Calculated properties

compound	space group	system	method	volume [Å³/atom]	experiment
Ni2 Pd1 Pt1 Zn4	Pmmm	1/1 SL	PBE	13.3	-
cubic barium titanate	Pm3̄m	-	PET-OMat-S (machine-learned potential)	13.1	volume 13.14 Å³/atom (298 K, diffraction)
Cl1 Cs1 I2 Sn1	Pmmm	-	PBEsol	40.7	-
Ga3As2Bi	I-4m2	-	MACE-MPA-0 (machine-learned potential)	26.6	-